Simulation summary

| compound | symmetry | system | measured | theory | remark | result |
|---|---|---|---|---|---|---|
| Ni3Pd | Pm-3m | on the lattice of PdPt3 | - | WC | doubtful | mean Fermi velocity 1.831 10⁵ m/s |
| CuNi | Cmmm | at 6 GPa | - | GGA-PBE | - | mean Fermi velocity 3.312 10⁵ m/s |
| NbN | Fm-3m | - | - | WC | - | mean Fermi velocity 8.940 10⁵ m/s |
| In2LiSn | Fm-3m | - | - | BLYP | doubtful | mean Fermi velocity 6.043 10⁵ m/s |
| AlKTe2 | P3m1 | on the lattice of AgAlTe2 | - | DFT-LDA | - | mean Fermi velocity 1.937 10⁵ m/s |
| L12 MnNi3 | Pm-3m | - | - | TPSS | doubtful | mean Fermi velocity 2.716 10⁵ m/s |
| ordered Sn0.5Ge0.5 | C2/m | +4.5% biaxial strain in the (010) plane, other dimensions held | - | GGA-PBEsol | doubtful | mean Fermi velocity 8.406 10⁵ m/s |
| CoRu | P63/mmc | - | - | GGA-PBEsol | doubtful | mean Fermi velocity 3.155 10⁵ m/s |
| Ti2SiGe | P2/m | -3.6% uniaxial strain along [100] | - | r²SCAN | doubtful | mean Fermi velocity 3.943 10⁵ m/s |
| fcc In | - | - | - | GGA-PBEsol | doubtful | mean Fermi velocity 14.33 10⁵ m/s |
| omega-Nb | - | - | - | rev-vdW-DF2 | - | mean Fermi velocity 4.511 10⁵ m/s |
| bcc Al | - | - | - | r²SCAN | doubtful | mean Fermi velocity 16.78 10⁵ m/s |
| AlAsBN | P3m1 | on the lattice of AlBNP | - | DFT-LDA | doubtful | mean Fermi velocity 10.30 10⁵ m/s |
| MnTe | P63/mmc | +3.6% biaxial strain in the (0001) plane | MnTe (P63/mmc): ordered moment = 4.62 μB (for Mn, at 2 K, by neutron diffraction, on a single crystal) | PBEsol+SOC | - | mean Fermi velocity 2.877 10⁵ m/s; largest spin moment on one atom 3.812 μB |
| GaGe2Sn | Pmm2 | - | - | GGA-PBEsol | - | mean Fermi velocity 10.69 10⁵ m/s |
| CSiV2 | R-3m | +2.25% biaxial strain in the (0001) plane | - | GGA-PBEsol | - | mean Fermi velocity 2.960 10⁵ m/s; energy relative to the unstrained cell 9.976 meV/atom; mean in-plane stress, positive in tension 6.093 GPa |
| EuGeN2 | P3m1 | on the lattice of EuSiN2 | - | SCAN | - | mean Fermi velocity 1.407 10⁵ m/s; largest spin moment on one atom 6.588 μB |
| α-CTa2 | - | -1.2% biaxial strain in the (0001) plane | - | DFT-LDA | doubtful | mean Fermi velocity 3.835 10⁵ m/s |
| Al2SnZr | Pmm2 | - | - | revPBE+SOC | doubtful | mean Fermi velocity 4.789 10⁵ m/s |
| Cd2AgAl | F-43m | - | - | rev-vdW-DF2 | doubtful | mean Fermi velocity 12.50 10⁵ m/s |
| 4H-Ag | P63/mmc | started as P63/mmc | - | r²SCAN | doubtful | mean Fermi velocity 14.50 10⁵ m/s |
| AuInSb2 | C2/m | - | - | r²SCAN | doubtful | mean Fermi velocity 8.725 10⁵ m/s |
| BiGaInP | P3m1 | - | - | RPBE | - | mean Fermi velocity 3.317 10⁵ m/s |
| Nb2SSi | Imm2 | - | - | revTPSS | - | mean Fermi velocity 3.269 10⁵ m/s |